DFT results

| formula | symmetry | case | measured | theory | remark | result |
|---|---|---|---|---|---|---|
| Ga2AlAs3 | No. 44 | biaxial ε∥ = +1.5%, (001) plane | - | GFN1-xTB (tight binding) | - | V/N 23.5 Å^3/atom |
| AgPd | No. 156 | biaxial ε∥ = -2.4%, (11-20) plane | - | GGA-PBE | - | V/N 16.2 Å^3/atom |
| InB3N4 | Imm2 | at 3 GPa | - | r2SCAN+rVV10 | - | lattice parameter a 2.674 Å; b 12.35 Å; unit-cell parameter c 5.086 Å; ρ_calc 4.020 g/cm³; ⟨dNN⟩ 1.519 Å; mean distance between the indium site and the 3 closest atoms 1.874 Å |
| ordered Si0.5Ge0.5 | No. 187 | +0.8% [11-20] uniaxial strain | - | GGA-PBE | - | lowest ω_opt(Γ) (< 0 if imaginary) 50.22 cm-1 |
| BaMgGe | No. 129 | - | - | GGA-PBE | - | D(E) averaged from about 0.2 eV below to about 0.2 eV above EF 0.112 states/eV per atom |
| Mg2GeSiN4 | No. 7 | - | - | PET-OMat-S (machine-learned potential) | - | VRH shear modulus G 94.71 GPa; E_VRH 236.4 GPa; largest normal-mode wavenumber at the simulation cell's Brillouin-zone center 852.4 cm-1 |
| AlSc4InN6 | No. 12 | - | - | GGA-PBEsol | - | computed band-gap energy 0.87 eV |
| Hf3SiO8 | No. 71 | - | - | r²SCAN | - | lattice parameter a 6.175 Å; b 6.563 Å; unit-cell parameter c 6.627 Å; ρ_calc 8.551 g/cm³; ⟨dNN⟩ 1.908 Å; shortest Si–neighbor distance in the first coordination shell 1.804 Å |
| Ba3O2Se | No. 139 | - | - | HSE06@PBE | - | computed minimum direct band gap 2.706 eV |
| MgO (magnesium oxide) | No. 225 | - | - | GLLB-SC | - | average electron effective mass 0.41 m_e |
| GeSiO4 | P21 | at 2 GPa | - | GLLB-SC | doubtful | orientationally averaged effective hole mass (harmonic average) 3.311 m_e |
| AlGaB2As4 | No. 111 | - | - | GGA-PBEsol | - | bulk elastic modulus 96 GPa |
| NaLiSe | No. 129 | - | - | PET-MAD-S 1.6+D3(BJ) (machine-learned potential) | - | enthalpy of formation -1.36 eV atom⁻¹ |
| rutile tin dioxide | - | biaxial ε∥ = -1%, (001) plane | unstrained SnO2 (rutile, P42/mnm): highest zone-centre phonon = 782 cm⁻¹ (single crystal, B2g, Raman active) | GGA-PBE | without LO-TO splitting | maximum zone-center phonon frequency (no LO-TO splitting) 724 cm-1 |
| Ni9Ga3C | No. 123 | biaxial ε∥ = -0.75%, (001) plane | - | GGA-PBE | doubtful: the average over energy may be far from the value at the Fermi level itself, and can even change the other way | D(E) averaged from about 0.4 eV below to about 0.4 eV above EF 0.696 states/eV per atom |
| CuO (cupric oxide) | No. 131 | biaxial ε∥ = +2%, (001) plane | unstrained CuO (C2/c): volume = 10.13 Å³/atom (diffraction) | MACE-MPA-0 (machine-learned potential) | - | V/N 11.5 Å^3/atom |